First-principles data

LiGdMg2Mo6O16 in P3m1 by r2SCAN+U -> volume 13 Å³/atom
Ni4FeO5 in I4/m by r2SCAN+U -> volume 9 Å³/atom
Pt2GaGe in P2_1/m by DFT-r2SCAN -> volume 16 Å³/atom
FrIr2B2 in I4/mmm by r2SCAN+rVV10 -> volume 21 Å³/atom
Sn2Ge9Si2 in P222_1 by HSEsol -> volume 24 Å³/atom
MgFeGe2O6 in C2/c by r2SCAN+U -> volume 11 Å³/atom
Cs12Ag5BiCuTa5Te24 in F222 by DFT-r2SCAN -> volume 42 Å³/atom
Mn2AlO6 in P42/mnm by DFT-r2SCAN -> volume 9 Å³/atom
TlZn2IrSe4 in P-3m1 by DFT-HSE06 -> volume 23 Å³/atom
TaCoNi2 in Amm2 by DFT-r2SCAN -> volume 12 Å³/atom
Zn8SnS8Cl4 in P-42m by r2SCAN+rVV10 -> volume 22 Å³/atom
La4O4(O2)3 in C2/m by DFT-r2SCAN -> volume 15 Å³/atom
La3YSi4O14 in P1 by DFT-r2SCAN -> volume 14 Å³/atom
BaIrSn3 in I4mm by DFT-r2SCAN -> volume 27 Å³/atom
ReO2(AsO4) in P-1 by r2SCAN+rVV10 -> volume 13 Å³/atom
ordered Nd2Te0.5Se2.5 in P2_1/m by r2SCAN+rVV10 -> volume 27 Å³/atom
Rh in P-62m by DFT-r2SCAN -> volume 14 Å³/atom; vs experiment: Rh (Fm-3m): volume = 13.75 Å³/atom (diffraction)
RbAlTiO4 in I-4 by r2SCAN+rVV10 -> volume 18 Å³/atom
Pt3PbSn5 in P4/nmm by DFT-r2SCAN -> volume 23 Å³/atom
Cs7CuPt4Br8Cl16 in Cmm2 by HSEsol -> volume 31 Å³/atom
Ba2BiInO6 in Fm-3m by DFT-r2SCAN -> volume 15 Å³/atom
CuGa in P63/mmc by r2SCAN+rVV10 -> volume 13 Å³/atom
Ca5La6PdGa18O6S36 in P1 by DFT-HSE06 -> volume 22 Å³/atom
K2H2C(OH)2 in P-1 by r2SCAN+rVV10 -> volume 13 Å³/atom